1. Mg<sub>4</sub>SnGeO<sub>8</sub> (space group F-43m, #216): r2SCAN+D3(BJ)-ATM static permittivity 8.8
2. Mg<sub>4</sub>TaNbN<sub>6</sub> (space group Cm, #8), at p = 5 GPa: DFT-PBEsol static permittivity 31.2
3. Mg<sub>2</sub>V<sub>2</sub>O<sub>7</sub> (magnesium pyrovanadate) (space group C2/m, #12): DFT-PBEsol static permittivity 43.3 [measured: Mg2V2O7 (P-1): static permittivity = 10.5 (polycrystal, microwave dielectric measurement)]
4. Ag<sub>2</sub>Al<sub>2</sub>SSe<sub>3</sub> (space group C2, #5), under uniaxial strain of +1.2% in the [100] direction: DFT (r2SCAN) static permittivity 8.3
5. ZnMg3SeTe3 (space group Pmm2): r2SCAN+D4 static permittivity 8.1
6. LiVF<sub>6</sub> (space group C2/m, #12), under uniaxial strain of -1.2% in the [001] direction: DFT-PBEsol static permittivity 8.0
7. NaBiS<sub>2</sub> (sodium bismuth sulfide) (space group R-3m, #166): DFT-PBEsol static permittivity 39.0
8. ilmenite cadmium metastannate (space group R-3, #148), under biaxial strain of +2.4% in the (10-10) plane, other dimensions fixed: DFT-PBEsol (remark: doubtful) static permittivity 15.0
9. SrAs<sub>2</sub>O<sub>6</sub> (space group C2/m, #12), with the lattice vectors of SrV<sub>2</sub>O<sub>6</sub>: DFT (r2SCAN) static permittivity 16.5
10. Zn4Si3GeN8 (space group P1), at 6 GPa: DFT-PBEsol static permittivity 9.5
11. LiCuHfBr6 (space group R3): DFT (r2SCAN) static permittivity 7.5
12. ScWN<sub>3</sub> (space group P2<sub>1</sub>/m, #11): DFT-PBEsol static permittivity 21.3
13. NaGeH<sub>3</sub> (germylsodium) (space group P2<sub>1</sub>/m, #11): DFT-PBEsol (remark: doubtful: it relaxed to a cell whose proportions differ from the given one's by over 8%) static permittivity 9.5
14. Na<sub>2</sub>ScInBr<sub>6</sub> (space group R3, #146): DFT (r2SCAN) static permittivity 10.7
15. Ca3NF3 (space group P21/m): DFT (r2SCAN) static permittivity 10.5
16. InNbO<sub>4</sub> (indium niobate) (space group Pnc2, #30), under biaxial strain of +2.4% in the (001) plane, other dimensions fixed: DFT (r2SCAN) static permittivity 20.9